{"compound": "Zn(C4H6N2)(HPO3)", "space_group": "P21/c, no. 14", "method": "HSE06", "theoretical band-gap energy [eV]": 5.7}
{"compound": "HfSiTe", "space_group": "P4/nmm, no. 129", "method": "r²SCAN+D4", "G [GPa]": 39, "elastic modulus (E) [GPa]": 93}
{"compound": "Co4Al3Ge", "space_group": "Im-3m, no. 229", "method": "r2SCAN", "mass per unit volume [g cm⁻³]": 7.04, "energy relative to competing phases [meV/atom]": 20, "cohesive energy of the solid [eV per atom]": 4.60, "total density of states (TDOS) at EF [per eV per atom]": 0.24}
{"compound": "RbCdGeAs2", "space_group": "P-1", "experiment": "volume 27.30 Å³/atom (173 K, diffraction)", "method": "r²SCAN+rVV10", "atomic volume [Å^3/atom]": 27}
{"compound": "Cu18Sc17AlO36", "space_group": "P-3m1, no. 164", "system": "(10-10)-oriented surface", "method": "r2SCAN", "surface energy [J/m2]": 0.9}
{"compound": "InAlBi2", "space_group": "P-4m2", "method": "r²SCAN+rVV10", "mass per unit volume [g cm⁻³]": 6.69, "cohesive energy of the solid [eV per atom]": 2.87, "total density of states (TDOS) at EF [per eV per atom]": 0.00}
{"compound": "smirnite (Bi2O2(TeO3))", "experiment": "band gap 3.21 eV", "method": "HSE06", "theoretical band-gap energy [eV]": 3.2}
{"compound": "La8Si8CO28", "space_group": "P1, no. 1", "system": "no spin", "method": "r2SCAN", "atomic volume [Å^3/atom]": 13}
{"compound": "NaCuO2", "space_group": "C2/m, no. 12", "method": "r2SCAN", "G [GPa]": 37, "elastic modulus (E) [GPa]": 96}
{"compound": "Mg2Al2Se3S2", "space_group": "P-3m1, no. 164", "system": "chromium incorporated on the aluminum sublattice (Cr_Al)", "method": "the study of a defect in HSE06 (in r²SCAN+rVV10's lattice)", "acceptor transition level of the defect above the valence band maximum (HSE06) [eV]": 0.38, "HSE06 depth of the defect's deepest level from the nearer band edge [eV]": 0.39}
{"compound": "AuGe4", "space_group": "Ccce, no. 68", "method": "r2SCAN", "formation energy [eV per atom]": 0.3}
{"compound": "ZrCu4Ag", "space_group": "F-43m, no. 216", "system": "neutral copper vacancy (V_Cu)", "method": "r²SCAN+rVV10", "change in net spin moment caused by a single vacancy [Bohr magnetons]": 0.00}